| crystal | space group | case | functional | volume [Å³ per atom] | experimental value |
|---|---|---|---|---|---|
| TaVGe | Imma | -2.4% uniaxial strain along [100] | PET-OMat-S (machine-learned potential) | 15.2 | - |
| carbon diselenide | Cmce | at 3 GPa | r²SCAN+D3(BJ) | 23.3 | - |
| Ba₃BiAs₄ | Immm | +1.5% uniaxial strain along [001] | HISS | 33.7 | - |
| diantimony tritelluride | P3̄m1 | +3% uniaxial strain along [1-100] | r²SCAN+D3(BJ) | 33.7 | unstrained Sb2Te3 (R-3m): volume = 31.24 Å³/atom (diffraction) |
| Hf₂TaS₂Se₄ | P3m1 | -0.8% uniaxial strain along [0001] | r²SCAN+rVV10 | 23.0 | - |
| Y₄SeO₂ | R3̄m | +0.5% biaxial strain in the (11-20) plane | HSE06 hybrid DFT | 19.6 | - |
| Hg4Cd2SeTe5 | Cm | - | r2SCAN meta-GGA | 34.4 | - |
| Nb₃Au₂ | I4/mmm | -1% biaxial strain in the (001) plane | DFT (PBEsol) | 17.1 | unstrained Nb3Au2 (I4/mmm): volume = 17.34 Å³/atom (diffraction) |
| auric chloride | P2₁/c | at 0.5 GPa | rev-vdW-DF2 | 25.4 | AuCl3 (P21/c) at ambient pressure: volume = 26.81 Å³/atom (diffraction) |
| Ta₃NbMo₂ | I4/mmm | I4/mmm order with 56% unlike pairs | PET-OMAD-S (machine-learned potential) | 16.7 | - |
| MgBeMn₄Se₆ | P3m1 | - | r2SCAN meta-GGA | 24.5 | - |
| Nb₂FeIr₃ | Cmmm | - | PET-OMat-S (machine-learned potential) | 15.0 | - |